DFT results

Calculations on monoclinic CdHfO₄Rb₂ in P2/m with DD-r²SCANH with spin-orbit coupling yield a calculated band gap of 4.94 eV.

With HSE06 hybrid DFT, we obtain for BaLuInO4 in Pnma a calculated band gap of 4.53 eV.

Calculations on orthorhombic BaGaNi in Pnma with r2SCAN meta-GGA yield a calculated band gap of 0.00 eV.

With r²SCAN+rVV10, we obtain for SrAlSiN3 in Cc a calculated band gap of 3.83 eV.

With DD-r²SCANH, we obtain for tetragonal BeN₂Si in P4₁2₁2 a calculated band gap of 7.49 eV.

With HSE06 hybrid DFT, we obtain for famatinite Cu₃S₄Sb in I-42m a calculated band gap of 0.42 eV. Experimentally, Cu3S4Sb (I-42m) has a band gap of 0.74 eV (famatinite, 298 K).

Calculations on trigonal CaCl₆Pb in P312 with HSE06 hybrid DFT yield a calculated band gap of 2.73 eV.

Calculations on orthorhombic BeH₂O₂ in Cmc2₁ with HSE06 hybrid DFT yield a calculated band gap of 6.22 eV.

Calculations on Li6SnGe2O9 in C2/m with HSE06 hybrid DFT yield a calculated band gap of 5.80 eV.

With HSE06+D3, we obtain for icosahedral boron arsenide (AsB₆) a calculated band gap of 3.47 eV. In experiments on it, the band gap is 3.2 eV.

With HSE06 hybrid DFT, we obtain for PbHfF8 in P4/mmm a calculated band gap of 4.25 eV.

With r²SCAN+rVV10, we obtain for monoclinic AuCsCu₂S₂ in C2/m a calculated band gap of 1.50 eV.

With HSE06 hybrid DFT, we obtain for cubic CsH₂Rb in Fm-3m a calculated band gap of 3.41 eV.

With r2SCAN meta-GGA, we obtain for SrSn3S4 in R3 a calculated band gap of 1.54 eV.

Calculations on KLaS2 in R-3m with r2SCAN meta-GGA yield a calculated band gap of 3.02 eV. In experiments on KLaS2 (R-3m), the band gap is 3.82 eV (doped, band edge in photoluminescence excitation).

Calculations on Ta2Pt3Se8 in Pbam with r2SCAN meta-GGA yield a calculated band gap of 0.86 eV.

With HSE06 hybrid DFT, we obtain for tetragonal Br₃CsPb a calculated band gap of 2.38 eV.

With HSE06 hybrid DFT, we obtain for hexagonal BBe₃N₃ in P6₃ a calculated band gap of 5.23 eV.

With DD-r²SCANH with spin-orbit coupling, we obtain for orthorhombic BrOY in Pmmn a calculated band gap of 7.13 eV.

Calculations on ilmenite KO₃Sb with HSE06 hybrid DFT yield a calculated band gap of 4.61 eV.

With r2SCAN meta-GGA, we obtain for trigonal Al₃Pt₂ in P-3m1 a calculated band gap of 0.00 eV.

With HSE06 hybrid DFT, we obtain for rhombohedral OZn in R3m a calculated band gap of 2.46 eV. When OZn (phase not stated) is measured, the band gap is 3.37 eV (direct, bulk, approximate).

Calculations on trigonal GaO₆SbZr in P312 with HSE06 hybrid DFT yield a calculated band gap of 5.11 eV.

With r2SCAN meta-GGA, we obtain for cubic CHoRu₃ in Pm-3m (remark: 4f levels left out) a calculated band gap of 0.00 eV.